crystal	space group	case	theory	remark	theoretical band gap [eV]	experiment
LaLuSe2F2	Amm2	-	HSE06 hybrid DFT	-	3.42	-
LaFe2Ge2	I4/mmm	uniaxial [100] strain of +1.6%, laterally clamped	TASK	-	0.00	unstrained LaFe2Ge2 (I4/mmm): band gap = 0 eV (a metal, no gap)
Ag2SbOF5	Imm2	-	DFT (PBEsol)	-	1.16	-
Ba3Y	P-6m2	-	HISS	-	0.00	-
Ca3AlO	Pm-3m	[110] axis strained uniaxially by -0.5%	AM05	-	0.00	-
CuFeSe2	P-4m2	-	r2SCAN-L	not the ground state	0.00	-
Ba2AuCu2	R-3m	-	DFT-LDA	-	0.00	-
Y3Zn2Ga	P-3m1	-	DFT (PBEsol)	-	0.00	-
BaHSCl	P63mc	-	r2SCAN+rVV10	-	3.75	-
Rb2HfBr6	Fm-3m	at the lattice parameters of Rb2HfCl6	HSE06 hybrid DFT	-	4.18	-
elpasolite Cs2KAlF6	Fm-3m	-	PBE0	-	9.74	-
Li4HCl2Br	P2/m	-	r2SCAN meta-GGA	-	4.56	-
Cu2InGaSe2Te2	C2	-3% isotropic strain within the (001) plane	rev-vdW-DF2	-	0.00	-
HfZrMo4	F-43m	-	PBEsol+DMFT	-	0.00	-
MgBeZn2S4	R3m	-	HSE06 hybrid DFT	-	3.88	-
Ga2SeS	R3m	[1-100] axis strained uniaxially by -1%	DD-RSH-CAM+SOC	-	2.24	-
InAlSb2	Pmm2	-	DD-RSH-CAM	-	0.87	-
Ba4Zr3PbO12	Im-3m	[111] axis strained uniaxially by -1.6%	HSE06 hybrid DFT	-	4.05	-
RbCaH2F	P4/mmm	-	HSE06 hybrid DFT	-	4.25	-
CdHg3Zn4Te8	P3m1	-	HSE06 hybrid DFT	-	0.78	-
Ba2HfSe4	I4/mmm	-	HSE06 hybrid DFT	-	1.16	-
NaScCuAgCl6	R3	-	r2SCAN+rVV10	-	2.16	-
majindeite (Mg2Mo3O8)	-	-	HSE06 hybrid DFT	doubtful: the cells may differ in a second way, such as a distortion that only some of them made, so their differences needn't come from the stated change	1.93	-
RbNaZnF6	P312	-	HSE06 hybrid DFT	doubtful: a missing or small moment may come from starting with too little spin, or none	0.00	-
SrNiGe3	I4mm	-	N12	-	0.00	-
HfWSi	Pnma	-	SG4	-	0.00	-
CS2	R-3c	under 8 GPa pressure	HSE06+D3(BJ)	-	2.26	-
GeBi4Te7	P-3m1	sheared by +1.5% between the [1-100] and [0001] axes	B3PW91	-	1.35	unstrained GeBi4Te7 (P-3m1): band gap = 0.21 eV (powder, temperature dependence of resistivity in the intrinsic region)
Rh2PtCu2Al3	Cmm2	-	DFT-LDA	-	0.00	-
YGaOSe2	P4/nmm	at the lattice parameters of YInOSe2	HSE06 hybrid DFT	-	1.45	-
CaZn7O8	P3m1	+1.5% isotropic strain within the (10-10) plane	r2SCAN meta-GGA	-	1.47	-
BaZnGe	P63/mmc	+0.8% isotropic strain within the (0001) plane	HSE06 hybrid DFT	-	0.00	-